Computed values

Q: What does WC give for Ti7AlN2 in Fm-3m?
A: The density of states within about 0.2 eV of the Fermi level is 1.019 states/eV per atom.

Q: What does GAM give for Sn2Ge3Se6 in C2?
A: The volume is 30.9 Å³ per atom.

Task: estimate the r2SCAN+rVV10 result for Sc3NiZn2 in P4/mmm.
Answer: density of states within about 0.2 eV of the Fermi level 0.677 states/eV per atom

Q: What does mBEEF give for Ba4SbBiO in I4mm?
A: The volume is 37.6 Å³ per atom.

Task: estimate the optB88-vdW result for ordered CoGa0.5Al0.5 in Fm-3m.
Answer: density of states within about 0.2 eV of the Fermi level 0.628 states/eV per atom, mean Fermi velocity 2.717 10⁵ m/s, Drude plasma energy (mean over directions) 4.118 eV and resistivity times mean free path, ρλ (mean over directions) 15.31 10⁻¹⁶ Ω m²

Task: estimate the DFT-r2SCAN result for ordered Hg0.25Mg0.5Zn0.25Se0.25Te0.75 in Amm2.
Answer: lowest optical phonon at the zone centre (negative if imaginary) 20.49 cm⁻¹

Q: What does DFT (LDA) give for RbVCl3 in P63/mmc (remark: not the ground state)?
A: The volume is 22.6 Å³ per atom.
When RbVCl3 (P63/mmc) is measured, the volume is 25.77 Å³/atom (diffraction).

Q: What does HSE06+D3(BJ) give for SrCdAsI in R-3m (+2% biaxial strain in the (0001) plane)?
A: The volume is 31.5 Å³ per atom.

Q: What does r2SCAN+rVV10 give for CrGa2S4 in P-3m1 (+1.5% biaxial strain in the (0001) plane, other dimensions held)?
A: The net moment is 0.55 μB per atom.

Task: estimate the PET-OMAD-S+D3(BJ) (machine-learned potential) result for InAl2BN4 in P-42m (at 2.5 GPa).
Answer: mean lattice thermal conductivity at 300 K 57.79 W/(m K), lattice thermal conductivity across the c axis at 300 K 60.52 W/(m K), lattice thermal conductivity along the c axis at 300 K 52.34 W/(m K) and mean lattice thermal conductivity at 300 K with a single isotope of each element 58.40 W/(m K)

Q: What does DFT-r2SCAN give for cinnabar-phase CdTe?
A: The lowest optical phonon at the zone centre (negative if imaginary) is 16.36 cm⁻¹.

Task: estimate the DFT-HSE06 result for Li2GeSSe2 in Imm2.
Answer: mean electron mass 0.39 electron masses

Q: What does r2SCAN-L give for Pd in Fm-3m (+1.6% uniaxial strain along [111], other dimensions held)?
A: The resistivity times mean free path, ρλ (in the basal plane) is 4.360 10⁻¹⁶ Ω m², the resistivity times mean free path, ρλ (along c) is 5.063 10⁻¹⁶ Ω m², the energy relative to the unstrained cell is 1.882 meV/atom and the uniaxial stress, positive in tension is 3.615 GPa.

Task: estimate the DFT-HSE06 result for LiCuS in P63/mmc.
Answer: calculated band gap 2.15 eV
Experimentally, LiCuS (phase not stated) has an optical gap of 2.0 eV (indirect transition assumed, sputtered film, optical transmission and reflection).

Q: What does DFT-PBEsol give for ordered Cd0.25Zn0.75S in Amm2 (+1.6% biaxial strain in the (001) plane) (remark: without LO-TO splitting)?
A: The top optical phonon is 325 cm⁻¹.

Q: What does DFT-HSE06 give for ordered Rb0.5K0.5O in C2/c (+2.25% uniaxial strain along [001])?
A: The lattice constant a is 6.897 Å, the lattice constant b is 7.132 Å, the lattice constant c is 6.839 Å, the density is 3.098 g/cm³, the mean distance to the nearest neighbour is 2.109 Å and the shortest distance from K to its first shell of neighbours is 2.695 Å.

Q: What does r2SCAN+SOC give for Mg4Bi in P-3m1?
A: The calculated band gap is 0.00 eV.

Task: estimate the DFT-PBEsol result for HfRhPdCu in Pmmm.
Answer: density of states within about 0.2 eV of the Fermi level 0.209 states/eV per atom, mean Fermi velocity 3.569 10⁵ m/s, shear modulus (Hill average) 93.74 GPa, Young's modulus (Hill average) 243.7 GPa, Poisson's ratio (Hill average) 0.300 and longitudinal speed of sound in a polycrystal 5.046 km/s

Task: estimate the HSE12 result for TaC in P-62m.
Answer: volume 12.0 Å³ per atom
In experiments on TaC (Fm-3m), the volume is 11.04 Å³/atom (diffraction).

Q: What does DFT-PBEsol give for ZrIr2 in Cmmm (on the lattice of TiIr2)?
A: The calculated band gap is 0.00 eV.
Experiment gives unstrained ZrIr2 (Laves, Fd-3m) a band gap of 0 eV (a metal, no gap).

Q: What does PET-MAD-S 1.6+D3(BJ) (machine-learned potential) give for ordered ZnSe0.5Te0.5 in P3m1 (at 0.5 GPa)?
A: The volume is 24.9 Å³ per atom.

Task: estimate the rVV10 result for HfMoS3Te in P3m1 (+0.8% biaxial strain in the (0001) plane).
Answer: volume 22.5 Å³ per atom

Task: estimate the DFT-PBEsol result for KLi2F3 in Immm.
Answer: energy of formation -2.88 eV per atom

Q: What does DFT-HSE06 give for ordered BaSrTiTe1.5Se2.5 in P1?
A: The energy of formation is -1.69 eV per atom.